Calculations on KAgGe2H6 (Pm, monoclinic) with HSE06 yield a computed band gap of 2.7 eV.
With PBEsol, we obtain for CuMoO4 (copper molybdenum oxide) (Cmcm, orthorhombic) (+0.8% uniaxial strain along [100]) (remark: doubtful: the gap is so narrow that the bands may be crossed or inverted) a computed band gap of 0.1 eV.
With HSE06, we obtain for K2PdSe2 (potassium palladium selenide) (Cmc2_1, orthorhombic) a computed band gap of 2.0 eV.
Calculations on Cd8S6TeSe (Pm, monoclinic) with PBEsol (remark: doubtful: the gap is so narrow that the bands may be crossed or inverted) yield a computed band gap of 0.1 eV.
Calculations on Au2CuAlTe4 (Aem2) (at 1.5 GPa) with HSE03 yield a computed band gap of 0.0 eV.
Calculations on Zr2TiSe3Te3 (P3m1) with HSE06 yield a computed band gap of 0.0 eV.
With LDA, we obtain for Si2H7NS (Cc, monoclinic) (+1.5% biaxial strain in the (001) plane, other dimensions held) a computed band gap of 2.8 eV.
With LDA, we obtain for UPS (I4/mmm, tetragonal) a computed band gap of 0.0 eV. When UPS (P4/nmm) is measured, the band gap is 0 eV (metallic, no gap).
Calculations on BaZnGa2In intermetallic (I-4m2, tetragonal) (on the lattice of BaZnGa2Al) with PBEsol yield a computed band gap of 0.0 eV.
With r2SCAN, we obtain for NaCd2InS4 (I-42m) (on the lattice of AgCd2InS4) a computed band gap of 2.1 eV.
With r2SCANh, we obtain for HgMg3S2Te2 (R3m, rhombohedral) a computed band gap of 1.2 eV.
With PBEsol+DMFT, we obtain for YTiF6 (yttrium titanium fluoride) (Fm-3m, cubic) (-0.5% biaxial strain in the (110) plane) a computed band gap of 0.8 eV.
Calculations on CaH2 (P42/mnm) with HSE06 yield a computed band gap of 4.1 eV.
Calculations on NbBAsO (P4/nmm, tetragonal) with HSE06 yield a computed band gap of 0.0 eV.
With LDA, we obtain for Hf3Co4Al intermetallic (R-3m, rhombohedral) a computed band gap of 0.0 eV.
With HSE06+D3(BJ), we obtain for Pt5S3Se6Te (P3m1, trigonal) a computed band gap of 0.0 eV.